DFT results

| crystal | space group | case | functional | remark | result | experimental value |
|---|---|---|---|---|---|---|
| Al$_{2}$As$_{3}$In$_{2}$N | Amm2 | - | GGA-PBEsol | - | mean atomic volume 21.6 A^3/atom | - |
| Nb$_{5}$Se$_{4}$ | I4/m | vanadium dopant on a Nb site (7-fold site), sublattice concentration 1/15 | GFN1-xTB (tight binding) | - | DOS within ~0.4 eV of E$_{F}$ 1.560 states/eV per atom | - |
| Bi$_{2}$LaPd | C2/m | neutral vacant Pd site (VPd), 32 atoms/cell | WC | - | DOS within ~0.4 eV of E$_{F}$ 0.562 states/eV per atom | - |
| Ir4Pt4Cu3Ni3 | P1 | - | r2SCAN+rVV10 | - | formation energy from the elements 0.05 eV/atom | - |
| S$_{3}$Se$_{3}$TeZn$_{7}$ | Cm | - | Stillinger-Weber (force field) | - | mean atomic volume 22.5 A^3/atom | - |
| Ga4AlAs5 | I-4m2 | Ge substituting for As (site 1 of 3), 1 in 15 | r2SCAN+SOC | doubtful: it includes the strain energy of another functional's geometry | ΔE$_{sub}$ 1.81 eV | - |
| Ba$_{2}$LaO$_{6}$Ru | R-3 | W dopant on a Ba site (WBa), sublattice concentration 1/8 | r²SCAN | not the ground state | net spin magnetisation per cell 8 Bohr magnetons; highest spin magnetic moment among all atomic sites 1.242 Bohr magnetons | - |
| Ca$_{2}$Ge$_{4}$Ir$_{3}$Pd | P-4m2 | neutral vacant Ir site (VIr) (4-fold site), 30 atoms/cell | r²SCAN | - | DOS within ~0.4 eV of E$_{F}$ 0.488 states/eV per atom | - |
| Al2S2Se | C2/m | sheet, 2 layers | r2SCAN+D3(BJ) | - | hole effective mass m$_{h}$* harmonically averaged over directions 0.424 m_e | - |
| Ag$_{3}$Au$_{4}$In$_{2}$ (100) | C2/m | 8.8 Å thin film | GGA-PBEsol | - | theoretical E$_{gap}$ 0.00 eV | - |
| Al$_{3}$FeRu$_{4}$ | P4/mmm | Co dopant on a Fe site (CoFe), sublattice concentration 1/4 | r²SCAN | doubtful: it includes the strain energy of another functional's geometry | ΔE$_{sub}$ 0.72 eV | - |
| H$_{3}$NO$_{6}$Sr$_{2}$ | P-62m | P dopant on a N site (PN), with 16.7% phosphorus | HSE | - | theoretical widest band gap in the vicinity of the Fermi level 5.002 eV; theoretical energy of the lowest unoccupied state relative to the highest occupied state 5.002 eV | - |
| α-Ga$_{4}$GeO$_{8}$ | - | P dopant on an O site (PO) (next to 1 Ga and 2 Ge), sublattice concentration 1/24 | N12 | - | theoretical energy of the lowest unoccupied state relative to the highest occupied state 0.718 eV | - |
| ordered Cd$_{0.5}$Hg$_{0.5}$S (100) | P-4m2 | 6.2 Å thin film | LDA | doubtful: it includes the strain energy of another functional's geometry | surface formation energy 0.47 J/m² | - |
| AlFe$_{4}$Ga$_{3}$Ir$_{4}$Mn$_{4}$ | P-43m | - | HSE | - | theoretical E$_{gap}$ 0.00 eV | - |
| tetragonal zircon BiVO4 | I41/amd | As substituting for V, 1 in 6 | r²SCAN | - | lattice parameter along the a axis 7.300 angstrom; lattice parameter c 6.442 angstrom; average of the 4 shortest interatomic distances from the doping site 1.696 angstrom; change in average atomic volume -0.084 % | - |
| CaGeIr$_{2}$Ti (100) | I-4m2 | 8.1 Å thin film | HSE12s | doubtful: it includes the strain energy of another functional's geometry | surface formation energy 1.48 J/m² | - |
| Ca4ZnSn2 | R-3m | neutral H interstitial, 28-atom cell | r²SCAN | - | theoretical energy of the lowest unoccupied state relative to the highest occupied state 0.000 eV | - |
| ordered PbS$_{0.875}$Se$_{0.125}$ | Cmmm | I dopant on a S site (IS) (site 2 of 3), sublattice concentration 1/14 | GGA-PBEsol | doubtful | ΔE$_{sub}$ 0.57 eV | - |
| Pb2SnS3 | Immm | (001) surface, 12.4 Å film | HSE | - | theoretical direct band gap 1.440 eV | - |
| zirconium ruthenium phosphide | P31m | - | AM05 | doubtful: the average over energy may be far from the value at the Fermi level itself, and can even change the other way | DOS within ~0.4 eV of E$_{F}$ 0.523 states/eV per atom | - |
| AlSc$_{2}$Si$_{2}$ | Immm | - | HSE | - | DOS within ~0.4 eV of E$_{F}$ 0.362 states/eV per atom | - |
| Ga$_{8}$S$_{4}$Se$_{3}$Te | Pm | P dopant on a S site (PS) (site 1 of 4), sublattice concentration 1/8 | N12 | doubtful: it includes the strain energy of another functional's geometry | ΔE$_{sub}$ 1.53 eV | - |
| Pt$_{7}$Rh$_{3}$ (100) | C2/m | 20.6 Å thin film | HSE | - | theoretical E$_{gap}$ 0.00 eV | - |
| RhPt12In3 | P4/mmm | neutral Rh-on-In antisite (site 2 of 2), 32-atom cell, from the pure elements | OFR2 | doubtful: it includes the strain energy of another functional's geometry | ΔE$_{f}$ 1.69 eV | - |
| AgO$_{2}$Tl (10-10) | R-3m | 9.9 Å thin film | HSE | - | electron work function 6.07 eV | - |
| ordered Cs$_{1.5}$Rb$_{0.5}$Te | P-4m2 | neutral vacant Cs site (VCs) (site 1 of 3), 24 atoms/cell | vdW-DF-C09 | doubtful: the moment doesn't fit the electron count, so bands are partly filled on this k-mesh | net spin magnetisation per cell 0.888 Bohr magnetons; highest spin magnetic moment among all atomic sites 0.126 Bohr magnetons | - |
| B$_{2}$FeMn | Amm2 | - | HISS | - | magnetic moment 1.29 Bohr magnetons per atom | B2FeMn (alloy, Pnma): saturation moment per atom 0.6816 μB (magnetometry) |
| Y2ScInN4 | Cmmm | neutral N vacancy (next to 1 In, 1 Sc and 4 Y), 32-atom cell, from the pure elements | HSE | doubtful: it includes the strain energy of another functional's geometry | ΔE$_{f}$ 3.41 eV | - |
| PtAgCu2 | I4/mmm | (100) surface, 8.0 Å film | HSE | - | electron work function 4.69 eV | - |
| NSc$_{2}$Sn (11-20) | R-3m | 6.5 Å thin film | GGA-PBEsol | - | electron work function 3.19 eV | - |
| Ga3Al2P5 | Imm2 | (100) surface, 5.8 Å film | HISS | - | IP 6.25 eV | - |